Q: What does GGA-PBEsol give for CoGe₂IrMn₂ in P-6m2 (under biaxial strain of +1% in the (0001) plane)?
A: The lattice constant a is 4.190 Å, the c is 5.142 Å, the D_calc is 10.75 g/cc, the average nearest-neighbor distance is 2.442 Å, the min. Mn–1NN distance is 2.487 Å and the longest center-to-vertex distance in the Mn coordination polyhedron is 2.759 Å.

Q: What does GGA-PBEsol give for an isolated sheet of indium(III) telluride (biaxially strained in plane by -1%)?
A: The vacuum work function is 5.25 eV.

Q: What does r²SCAN give for ordered CdSe₀.₃₇₅Te₀.₆₂₅ in Pm (ordered Pm structure with 33% unlike-atom pairs)?
A: The E_f is -0.62 eV atom⁻¹.

Q: What does GGA-PBEsol give for IMgPZn in P3m1 (remark: without LO-TO splitting)?
A: The top zone-centre optical mode is 392 1/cm.

Task: estimate the PBE+D3(BJ) result for SbScSe₂Te in R3m.
Answer: volume per atom 26.6 Å3/atom

Q: What does GGA-PBEsol give for HfO₄S₄W₃ in Cmmm?
A: The D(E) averaged from about 0.4 eV below to about 0.4 eV above E_F is 0.396 states/eV per atom.

Q: What does PW91 give for HfO₈TiV₂ in Cmm2?
A: The theoretical VBM–CBM gap is 0.00 eV.

Task: estimate the MEAM (force field) result for titanium nitride in P6₃/mmc (+2% axial strain in the [11-20] direction).
Answer: volume per atom 9.8 Å3/atom
When unstrained TiN (Fm-3m) is measured, the volume is 9.51 Å³/atom (diffraction).

Task: estimate the CHGNet 0.3.0+D3(BJ) (machine-learned potential) result for arsenic triiodide in R-3.
Answer: volume per atom 36.9 Å3/atom
When AsI3 (R-3) is measured, the volume is 40.19 Å³/atom (diffraction).

Q: What does SCAN give for Al₂CoNi in Pmm2 (+1% axial strain in the [001] direction)?
A: The D(E) averaged from about 0.2 eV below to about 0.2 eV above E_F is 0.523 states/eV per atom and the ⟨v_F⟩ is 3.609 10⁵ m/s.

Q: What does SevenNet-l3i5 (machine-learned potential) give for rock-salt zirconium nitride in Fm-3m (-0.8% axial strain in the [110] direction)?
A: The volume per atom is 12.2 Å3/atom.
As measured, unstrained ZrN (Fm-3m) has a volume of 11.99 Å³/atom (diffraction).

Task: estimate the SCAN result for CsSnCl2Br in P4/mmm (+2% biaxial strain in the (001) plane).
Answer: theoretical smallest direct gap 0.985 eV
Experiment gives unstrained CsSnCl2Br (alloy, Pm-3m) a band gap of 2.42 eV (diffuse reflectance).